Computed values

When rhombohedral Zn₂P₂S₆ (zinc phosphorus trisulfide) (R3̄) is calculated with r2SCAN+rVV10, the formation energy is -0.53 eV per atom.

We ran r2SCAN+U on orthorhombic Ni₆MnO₈ (Cmmm) and found that its formation energy is -1.34 eV per atom.

We ran DFT-r2SCAN on monoclinic LiSO₃F (lithium fluorosulfonate) (C2/m) and found that its formation energy is -1.92 eV per atom.

We ran r2SCAN+rVV10 on triclinic GaAl₇Si₁₆O₄₀(O₂)₄ (P1) and found that its formation energy is -2.85 eV per atom.

When tetragonal ScMn₂Al₅ (I4/mmm) is calculated with DFT-r2SCAN, the formation energy is -0.39 eV per atom.

When monoclinic CuHg₁₂Cd₁₁O₂₄ (C2/m) is calculated with DFT-r2SCAN, the formation energy is -0.82 eV per atom.

We ran DFT-r2SCAN on tetragonal ordered Mg₀.₈Zn₀.₂S (I4̄) and found that its formation energy is -1.51 eV per atom.

We ran r2SCAN+rVV10 on monoclinic Ba₂GeP₂ (P2₁/c) and found that its formation energy is -1.07 eV per atom.

When lanthanum stannate pyrochlore is calculated with HSEsol, the formation energy is -2.73 eV per atom. Experimentally, it has a formation enthalpy of -3091 kJ/mol, or -2.912 eV/atom (drop solution calorimetry with the oxides' enthalpies).

We ran DFT-r2SCAN on monoclinic Ni₄₈SiB₁₅ (Cm) (no spin) and found that its formation energy is -0.24 eV per atom.

When MoZn7 (Fm-3m) is calculated with DFT-PBEsol, the formation energy is -0.01 eV per atom.

When hexagonal NiPdSi (P6̄2m) is calculated with DFT-PBEsol, the formation energy is -0.70 eV per atom.

We ran DFT-r2SCAN on Zr2NiCu (P21/m) and found that its formation energy is -0.29 eV per atom.

When tetragonal Y₈V₇SiO₃₂ (I4̄) is calculated with B3LYP, the formation energy is -3.25 eV per atom.

When orthorhombic Mg₂Pd₅Cd (Pbam) is calculated with DFT-r2SCAN, the formation energy is -0.55 eV per atom.

We ran DFT-PBEsol on cubic Nb₃Cr₃N (Fd3̄m) and found that its formation energy is -0.46 eV per atom.

We ran r2SCAN+rVV10 on TaBSe (R-3m) and found that its formation energy is -0.88 eV per atom.

We ran DFT-r2SCAN on rhombohedral Li₂Ni₃Sb₂ (R3m) and found that its formation energy is -0.35 eV per atom.

When monoclinic SbO(PO₄) (C2/c) is calculated with r2SCAN+rVV10, the formation energy is -1.98 eV per atom.

We ran DFT-r2SCAN on PrPt2Al3 (C2/m) and found that its formation energy is -1.10 eV per atom.

We ran DFT-r2SCAN on monoclinic K₂Sc₂B₂TeO₁₀ (P2₁/c) and found that its formation energy is -2.56 eV per atom.

We ran DFT-r2SCAN on NaCl-type zirconium monosulfide (no spin) and found that its formation energy is -1.56 eV per atom.

We ran r2SCAN+rVV10 on orthorhombic BaLaCuSe₃ (Pnma) and found that its formation energy is -1.88 eV per atom.

When orthorhombic Mg₂GaAsN₄ (Pmn2₁) is calculated with DFT-HSE06, the formation energy is -0.54 eV per atom.

We ran r2SCAN+rVV10 on half-Heusler CaAuBi and found that its formation energy is -0.80 eV per atom.

We ran DFT-r2SCAN on hexagonal Zr₅NiSn₃ (P6₃/mcm) and found that its formation energy is -0.61 eV per atom.

We ran DFT-r2SCAN on triclinic Be₃₁PdO₃₂ (P1) and found that its formation energy is -2.82 eV per atom.

When orthorhombic TlNbB₂O₆ (Pna2₁) is calculated with DFT-r2SCAN, the formation energy is -2.48 eV per atom.

We ran DFT-r2SCAN on cubic Ni₇Ge (Fm3̄m) and found that its formation energy is -0.10 eV per atom.

We ran DFT-r2SCAN on tetragonal DyRh₂P₂ (P4/nmm) and found that its formation energy is -1.19 eV per atom.

When monoclinic Hf₆C₅Cl (C2/m) is calculated with DFT-r2SCAN, the formation energy is -1.04 eV per atom.

We ran r2SCANh on Zn16Ta7NbN24 (Pm) and found that its formation energy is -0.70 eV per atom.